First-principles data

[HSEsol] ZnPtF6 (R-3): theoretical lowest direct bandgap = 4.069 eV
[DFT-HSE06] CaBi2SnO6 (R-3): theoretical lowest direct bandgap = 3.887 eV
[DFT (LDA)] cubic hafnium oxide: theoretical lowest direct bandgap = 3.694 eV [measured: HfO2 (monoclinic, P21/c): smallest direct gap = 5.61 eV (powder, 300 K, diffuse reflectance)]
[DFT-PBEsol] B2 sodium bromide: theoretical lowest direct bandgap = 3.543 eV [measured: NaBr (Fm-3m): band gap = 7.1 eV]